According to LDA (VWN), a sheet of Sb2SeTe2 (two layers, turned 180°, Se over a deeper Te) has a calculated band gap of 0.3 eV.
According to RPBE, orthorhombic TiSnO₄ [Cmmm, No. 65] (1 + 1 superlattice) has a bulk modulus of 174 GPa.
Measurements on HgO (Pnma) find a band gap of 2.19 eV (powder, photoconductivity). At the DFT-PBEsol level, rock salt mercury monoxide [Fm3̄m, No. 225] shows a calculated band gap of 0.0 eV.
In experiments on CaSe (Fm-3m), the band gap is 3.85 eV (NaCl structure, 2 K, indirect, X-Gamma). At the DFT-PBEsol level, rock salt calcium monoselenide [Fm3̄m, No. 225] shows a calculated band gap of 1.9 eV.
According to DFT-PBE, triclinic Pd₄BiAs₂PBr₄ [P1, No. 1] (1 + 1 superlattice) has a mean distance from Bi to its 4 nearest neighbours of 2.781 Å.
According to DFT (LDA), GaSc2N3 [P-3m1] has a formation energy of -1.6 eV/atom.
At the PBE+D3(BJ) level, a 2D slab of Cd₂AsBr (two layers, parallel, Cd over Br) shows a lattice constant a of 4.464 Å, a mean distance to the nearest neighbour of 2.643 Å, a height between the outermost atoms of 10.99 Å and a spacing of the two layers' centres of 7.138 Å.
At the SevenNet-0 (machine-learned potential) level, trigonal TaNbC₂ [P3̄m1, No. 164] shows a bulk modulus of 307 GPa.